DFT results

Q: What does PBEsol give for delafossite silver indium oxide (+2.4% axial strain along [1-100] at fixed cross-section) (remark: without LO-TO splitting)?
A: The highest zone-center phonon frequency is 584 cm-1.
In the lab, unstrained AgInO2 (3-layer polytype, R-3m) shows a highest zone-centre phonon of 614 cm⁻¹ (powder, Raman).

Task: estimate the PBEsol result for orthorhombic MgMn2Se2Te in #44 (fixed MgZn2Se2Te cell) (remark: without LO-TO splitting).
Answer: highest zone-center phonon frequency 300 cm-1

Q: What does r2SCAN give for delafossite PdCoO2 (-0.8% (10-10) biaxial strain) (remark: without LO-TO splitting)?
A: The highest zone-center phonon frequency is 731 cm-1.
Experimentally, unstrained PdCoO2 (delafossite, R-3m) has a highest zone-centre phonon of 730 cm⁻¹ (single crystal).

Q: What does PBEsol give for cubic TiOsTe in #216 (remark: without LO-TO splitting)?
A: The highest zone-center phonon frequency is 229 cm-1.

Q: What does PBEsol give for rhombohedral Sr4Te3 in #166 (+1% uniaxial deformation along [11-20]) (remark: without LO-TO splitting)?
A: The highest zone-center phonon frequency is 148 cm-1.

Q: What does PBEsol give for trigonal SrCa2S3 in #164 (remark: without LO-TO splitting)?
A: The highest zone-center phonon frequency is 307 cm-1.

Q: What does PBEsol give for NbVN2 in P3m1 (remark: without LO-TO splitting)?
A: The highest zone-center phonon frequency is 657 cm-1.

Q: What does r2SCAN give for monoclinic Sc2AlGaN4 in #12 (+2.4% (001) biaxial strain) (remark: without LO-TO splitting)?
A: The highest zone-center phonon frequency is 670 cm-1.

Q: What does r2SCAN give for rhombohedral InGa2BAs4 in #160 (under biaxial strain of -2.4% in the (0001) plane, other dimensions fixed) (remark: without LO-TO splitting)?
A: The highest zone-center phonon frequency is 641 cm-1.

Task: estimate the PET-OMat-S+D3(BJ) (machine-learned potential) result for tetragonal NaHg2AlS4 in #121 (remark: without LO-TO splitting).
Answer: highest zone-center phonon frequency 447 cm-1

Task: estimate the MACE-MPA-0+D3(BJ) (machine-learned potential) result for β-Cu2HgI4 in I-42m (+3% uniaxial strain along [001]) (remark: without LO-TO splitting).
Answer: highest zone-center phonon frequency 141 cm-1

Q: What does r2SCAN give for rhombohedral Ca4N2ClI in #166 (remark: without LO-TO splitting)?
A: The highest zone-center phonon frequency is 492 cm-1.

Task: estimate the MACE-MPA-0 (machine-learned potential) result for YSc2N in R-3m (remark: without LO-TO splitting).
Answer: highest zone-center phonon frequency 375 cm-1

Q: What does HSE06 give for cubic BaSrZnMoO6 in #216 (remark: without LO-TO splitting)?
A: The highest zone-center phonon frequency is 836 cm-1.

Task: estimate the CHGNet 0.3.0 (machine-learned potential) result for orthorhombic MnAlF5 in #71 (under biaxial strain of +2.4% in the (100) plane, other dimensions fixed) (remark: without LO-TO splitting).
Answer: highest zone-center phonon frequency 561 cm-1

Task: estimate the PBEsol result for Ti3N4 in C2/m (remark: without LO-TO splitting).
Answer: highest zone-center phonon frequency 768 cm-1